DFT results

Ba2CrO4 (Pnma); r2SCAN+U; volume 16.9 Å3/atom; vs expt.: Ba2CrO4 (Pna21): volume 16.76 Å³/atom (diffraction)
Ni3Sc2O6 (C2/m); r2SCAN+U; mass density 5.17 g cm⁻³; ΔE vs. competing phases 79 meV/atom
RbLiSb2O6 (R-3); r2SCAN+rVV10; shear modulus 45 GPa; tensile modulus 114 GPa
W2Re5B4 (R-3m); DFT-PBE; calculated electronic band gap 0.00 eV